Compound  Symmetry  Case  measured  Functional  Atomic volume [Å3/atom]
Sr2IrPtIn4  Amm2  -  -  HSEsol  23.6
ordered Ga0.5Al0.5As0.5Sb0.5  Pmc21, no. 26  -  -  HSE06  25.9
BeCd2SeTe2  Imm2  -  -  PBEsol  27.7
ZnSb2Te  R3m  -  -  HSE06+D3(BJ)  29.4
quartz (SiO2)  P3221, no. 154  -  volume 12.55 Å³/atom (diffraction)  Vashishta (force field)  12.6
SiC  Imm2, no. 44  ε_biax = +1.6% in the (100) plane  unstrained SiC (R3m): volume 10.33 Å³/atom (diffraction)  GFN1-xTB (tight binding)  11.9
delta-AuSn  P63/mmc, no. 194  uniaxial [0001] strain of +0.5%  unstrained AuSn (P63/mmc): volume 22.35 Å³/atom (diffraction)  HSE06  23.1
CdHg5Te6  P3m1  -0.8% uniaxial strain along [0001]  -  PBEsol  34.3
intermetallic La3Ga2  I4/mmm, no. 139  -  -  r²SCAN  28.4
rubidium lithium cadmium oxide (RbLiCd3O4)  Cm, no. 8  uniaxial [010] strain of -0.5%  -  r²SCAN  15.5
Mg6Te5S  P31m, no. 157  -  -  PBEsol  31.3
tungsten boride (W2B)  I4/mcm, no. 140  uniaxial [100] strain of +4.5%  unstrained W2B (I4/mcm): volume 12.26 Å³/atom (diffraction)  HSE06  12.4